Benchmark for C4H5ClN2O4 (P21/c)

Volume: experiment: 10.63 Å³/atom (294 K, diffraction) | calculated: r2SCAN+D3(BJ) 9.938 Å³/atom; r2SCAN+rVV10 9.81 Å³/atom; CHGNet 0.3.0+D3(BJ) (machine-learned potential) 9.999 Å³/atom; rVV10 10.04 Å³/atom; HSE06+D3 10.18 Å³/atom